Calculated properties

Crystal & Symmetry & measured & Functional & Computed band gap [eV] \\
\hline
cesium auride & P6$_3$/mmc & CsAu (Pm-3m): optical gap = 2.6 eV (optical absorption) & HSE06 & 0.00 \\
Cd1 Na1 Sb1 & Pnma & - & HSE06 & 0.61 \\
B1 C5 K1 & Amm2 & - & HSE06 & 0.00 \\
Cu9 Sc5 Se12 & P31m & - & HSE06 & 0.97 \\
gallium phosphide & R3m & GaP (F-43m): band gap = 2.24 eV (300 K) & HSE06 & 2.17 \\
MgPtO3 & P21/c & - & HSE06 & 3.48 \\
Ba1 F5 N1 W1 & Pna2$_1$ & - & HSE06 & 5.25 \\
(As2)(As4S4) & P-4m2 & - & HSE06+D3 & 2.06 \\
Ga1 P2 Rb1 & P2$_1$ & - & HSE06 & 2.36 \\
Be6 Ge1 O8 & P$\bar{4}$2m & - & HSE06 & 6.87 \\
RuONCl3 & Cmcm & - & HSE06 & 3.13 \\
Ir1 P1 Te1 & Pca2$_1$ & - & HSE06 & 1.37 \\